Calculated properties

Formula, Symmetry, Case, Functional, Remark, Result, measured
AgIn₂AsTe₂, I-4m2, -, r2SCAN+rVV10, -, lattice thermal conductivity along a at 300 K by the Boltzmann equation in r2SCAN 2.31 W/(m K); lattice thermal conductivity along b at 300 K by the Boltzmann equation in r2SCAN 2.31 W/(m K); lattice thermal conductivity along c at 300 K by the Boltzmann equation in r2SCAN 1.28 W/(m K); free path beyond which half of the heat is carried at 300 K by the Boltzmann equation in r2SCAN 19.4 nm; mean lattice thermal conductivity with one isotope of each element at 300 K by the Boltzmann equation in r2SCAN 1.97 W/(m K); share of the heat-carrying phonons' scattering that is by four-phonon collisions at 300 K by the Boltzmann equation in r2SCAN 29.0 %, -
Cs3LuI6, C2, (021) surface, r2SCAN+rVV10, -, surface energy 0.1 J/m2, -
ZnSbO₂Cl, P2₁/m, -, HSE06, -, theoretical least direct gap 4.26 eV, -
CaMnGe, P4/nmm, -, "r2SCAN+DMFT at 600 K with a fixed double counting, paramagnetic, with an assumed rate for phonons", -, resistivity at 600 K by DMFT 712 μΩ cm; Seebeck coefficient at 600 K by DMFT 1.4 μV/K, -
Sb₂TeSe₂, R3m, -, "r2SCAN+rVV10 with the gap of HSE06, with independent particles", -, highest principal long-wave refractive index 5.43; energy of the single oscillator that stands for its dispersion 1.7 eV, -
Hf₅TiC₆, C2/m, -, r2SCAN, -, magnetic moment 0.0 μB/atom, -
SrIn₁₂O₁₉, P6₃/mmc, -, HSE06, -, theoretical least direct gap 1.88 eV, -
Y6WO12, R-3, -, the Bethe-Salpeter equation (on r2SCAN's bands), -, binding energy of the lowest singlet exciton by the Bethe-Salpeter equation 1.125 eV; height of the lowest singlet exciton above the lowest triplet 225.7 meV; best-polarised oscillator strength of the first bright exciton 0.2 per nm³; total oscillator strength of the first bright exciton 0.12 per nm³; separation of the lowest singlet from the first that isn't dark 307 meV; height of the first bright exciton above the lowest singlet 401 meV, -
CuGaCl₄, P-42c, -, r2SCAN, -, magnetic moment 0.0 μB/atom, -
Co2P3O10, P-1, -, r2SCAN+U, -, volume 15 Å³/atom, -
ScTi₂Pb, Cmcm, -, r2SCAN, -, magnetic moment 0.0 μB/atom, -
Ba₂Cr₂Ti₄O₁₃, C2/m, -, r2SCAN+U with independent particles and r2SCAN+U's gap, -, spread of the onset of absorption between polarisations 0.21 eV; electronic permittivity by independent particles 5.06; absorption coefficient at 589 nm 0.00 per μm; limiting solar efficiency of a film 50 nm thick 2.3 %, -
Na2ZnPtO4, P2/m, -, r2SCAN, -, formation energy -1.4 eV/atom, -
La₂Pd₃Si, R-3m, -, r2SCAN, -, formation energy -0.8 eV/atom, -
Mn₅PdS₈, F-43m, -, Boltzmann equation in r2SCAN, "without scattering by electrons or spins; metallic, and in good metals electrons carry most of the heat; the lattice part leaves out scattering by electrons, so may be too high", ratio of the best direction's lattice thermal conductivity to the worst's at 300 K by the Boltzmann equation in r2SCAN 1.00; lattice thermal conductivity in its worst direction at 300 K by the Boltzmann equation in r2SCAN 4.35 W/(m K); mean lattice thermal conductivity in r2SCAN at 300 K 4.35 W/(m K), -
AgCuZnSiSe₄, I-4, -, r2SCAN, -, formation energy -0.5 eV/atom, -
K₂CoV₂O₇, P-42₁m, -, r2SCAN+U, without scattering by spins, lattice thermal conductivity along a at 300 K by the Boltzmann equation in r2SCAN+U 1.20 W/(m K); lattice thermal conductivity along b at 300 K by the Boltzmann equation in r2SCAN+U 1.20 W/(m K); lattice thermal conductivity along c at 300 K by the Boltzmann equation in r2SCAN+U 0.60 W/(m K); lattice thermal conductivity in its best direction at 300 K by the Boltzmann equation in r2SCAN+U 1.20 W/(m K); mean lattice thermal conductivity with one isotope of each element at 300 K by the Boltzmann equation in r2SCAN+U 1.00 W/(m K), -
Ba₄Mn₃O₁₀, Cmce, -, r2SCAN+U, -, density 6.08 g/cm³; energy above competing phases -10 meV/atom, -
Ba₄Ga₂O₇, P2₁/c, -, r2SCAN, -, magnetic moment 0.0 μB/atom, -
BaBPO5, P3221, (11-20) surface, r2SCAN, -, surface energy 0.6 J/m2, -
brannerite-type ThTi₂O₆, -, -, HSE06, -, free path beyond which half of the heat is carried at 300 K by the Boltzmann equation in HSE06 19.1 nm; mean lattice thermal conductivity with one isotope of each element at 300 K by the Boltzmann equation in HSE06 3.21 W/(m K); share of the heat-carrying phonons' scattering that is by four-phonon collisions at 300 K by the Boltzmann equation in HSE06 19.2 %, -
PrRuO₃, Pnma, -, "r2SCAN, Reuss's bound at 300 K", -, Reuss bulk modulus at 300 K by r2SCAN 187.7 GPa, -
Rb₂Sn₂O₃, I2₁3, -, r2SCAN+rVV10, -, lattice thermal conductivity along a at 300 K by the Boltzmann equation in r2SCAN 1.35 W/(m K); lattice thermal conductivity along b at 300 K by the Boltzmann equation in r2SCAN 1.35 W/(m K); lattice thermal conductivity along c at 300 K by the Boltzmann equation in r2SCAN 1.35 W/(m K); free path beyond which half of the heat is carried at 300 K by the Boltzmann equation in r2SCAN 25.8 nm; mean lattice thermal conductivity with one isotope of each element at 300 K by the Boltzmann equation in r2SCAN 1.35 W/(m K); share of the heat-carrying phonons' scattering that is by four-phonon collisions at 300 K by the Boltzmann equation in r2SCAN 12.9 %, -
Mg2Ge2SbP3, C2, (40-1) surface, r2SCAN, -, surface energy 0.7 J/m2, -
Mo3Zn3N, Fd-3m, -, r2SCAN, -, magnetic moment 0.0 μB/atom, -
(100)-oriented Sb₃Te₂S₂ surface, C2/m, -, r2SCAN+rVV10, perhaps lowered by a distortion, surface energy 0.2 J/m2, -
Hg₃TeS₂, C2, -, r2SCAN+rVV10, -, bulk modulus 23 GPa, -
Fe2MnSi, Fm-3m, -, r2SCAN, -, volume 11 Å³/atom, volume = 10.92 Å³/atom (diffraction)
SrCu₂GeSe₄, Ama2, -, r2SCAN, -, theoretical least direct gap 1.07 eV, -
PrMgPb, I4/mmm, -, r2SCAN, 4f levels left out, theoretical band gap 0.0 eV, -
Cd₃Te₂S, P3m1, -, r2SCAN+rVV10, -, bulk modulus 47 GPa, -
ZnGa₂GeN₄, Pmn2₁, "start: r²SCAN, carriers: holes", "G0W0 from r2SCAN, with spin-orbit coupling where it matters, at 300 K", -, density-of-states mass of the holes by G0W0 2.11 mₑ, -